Calculated properties

Te (P3121), +1% uniaxial strain along [0001] / GW (G0W0 from r²SCAN) / theoretical E_g (direct) 0.969 eV; vs experimental value: unstrained Te (P3221): band gap = 0.33 eV